LDA gives aluminum chloride (R-3, No. 148) a volume of 20.8 Å³/atom. Experiment gives AlCl3 (C2/m) a volume of 22.09 Å³/atom (diffraction).